Compound; Space group; System; Functional; Atomic volume [Å³ per atom]; experimental value
MoNb2Si3Ge3; C2; -; r²SCAN; 15.0; -
Ir2Co7Ni; P3m1; at 10 GPa; PET-OMat-S (machine-learned potential); 11.2; -
cubic TlBr; Pm-3m; -; r²SCAN; 31.9; volume 31.52 Å³/atom (diffraction)
ZrPd7Pt; Imm2; -; r²SCAN; 15.5; -
LaSO; Cmce; -; HSE; 19.4; volume 19.43 Å³/atom (diffraction)
MgHg2S2Se; Cmc21; -; GGA-PBEsol; 25.6; -
Sc2Pd11AuIn2; I4/mmm; -; PET-OMat-S (machine-learned potential); 16.4; -
LiO3; Imm2; -; MS0; 9.4; volume 9.78 Å³/atom (diffraction)
Ni3Co; P63/mmc; +2.4% biaxial strain in the (0001) plane; EAM (force field); 11.4; -
Pb2ZrO2Se2; I4/mmm; under uniaxial strain of +2% in the [110] direction; r²SCAN; 20.7; -
NbSeBr2; C2; -; HSE06+D3; 28.0; -
CrPd4Au3; I4/mmm; -; r²SCAN; 15.9; -
Rb3SbSeTe3; R3m; -; HSE; 43.1; -
TiMoS2Se2; P3m1; -; DFT-LDA; 18.6; -
Y2Cu4Bi5; I4/mmm; -; HSE; 23.4; -
Cu4AgAl; C2/m; -; GGA-PBEsol; 12.7; -
W2Au; I4/mmm; -; GGA-PBEsol; 16.0; -
PbGe4O9; C2; +2.4% uniaxial strain along [100]; GGA-PBEsol; 12.9; unstrained PbGe4O9 (C2): volume 12.59 Å³/atom (diffraction)
chalcopyrite CuGaS2; -; -; r²SCAN; 18.6; volume 18.72 Å³/atom (diffraction)
BaSrSc2F10; C2; -; r²SCAN; 18.1; -
AlB4NP4; R3m; at p = 10 GPa; DFT-LDA; 10.7; -
Ba2Cu2ZnO2S2; I4/mmm; -; GGA-PBEsol; 16.8; -
half-Heusler TiNiGe; -; -; GGA-PBEsol; 14.6; -
B5PBi2Sb2; I-4m2; -; GGA-PBEsol; 17.4; -